Calculated properties

CrAu3 in Pm-3m; SevenNet-l3i5 (machine-learned potential); mean atomic volume 17.6 Å^3/atom
orthorhombic Pb4SSe2Te in No. 65; SevenNet-0 (machine-learned potential); mean atomic volume 30.7 Å^3/atom
rhombohedral Zr4CN3 in No. 166; HSE06; mean atomic volume 12.1 Å^3/atom
monoclinic Ca3Sn2PbTe6 in No. 12, (001) in-plane biaxial strain of +1%; PET-OMAD-S (machine-learned potential); mean atomic volume 32.1 Å^3/atom
tetragonal CaCuGa2Ge in No. 107; PBEsol; mean atomic volume 18.0 Å^3/atom
monoclinic ZrWVN2 in No. 9; r2SCAN; mean atomic volume 11.7 Å^3/atom
tetragonal Y4Pt3Pd in No. 123; r2SCAN; mean atomic volume 21.2 Å^3/atom
cubic Sn4BN3 in No. 221; mBEEF; mean atomic volume 13.8 Å^3/atom
BeCdSe2 in P-4m2; r2SCAN; mean atomic volume 22.5 Å^3/atom
trigonal GaAlPN in No. 156; r2SCAN; mean atomic volume 15.5 Å^3/atom
rhombohedral Ba2Rh2Zn in No. 166, (0001) in-plane biaxial strain of -0.8%; PET-OMat-S (machine-learned potential); mean atomic volume 34.0 Å^3/atom
rhombohedral InB3As4 in No. 160, under 10 GPa; PET-MAD-S 1.6 (machine-learned potential); mean atomic volume 15.2 Å^3/atom
monoclinic MgCd2ZnTe4 in No. 8; PBEsol+D3; mean atomic volume 31.2 Å^3/atom
L12 TaRh3 in Pm-3m; PBEsol; mean atomic volume 14.2 Å^3/atom; vs experiment: volume 14.38 Å³/atom (diffraction)
L12 TiPd3 in Pm-3m, -2% biaxial strain in the (001) plane; r2SCAN-L; mean atomic volume 14.7 Å^3/atom; vs experiment: unstrained TiPd3 (Pm-3m): volume 13.94 Å³/atom (diffraction)
orthorhombic BaRh2GeAs in No. 42; PBEsol; mean atomic volume 20.8 Å^3/atom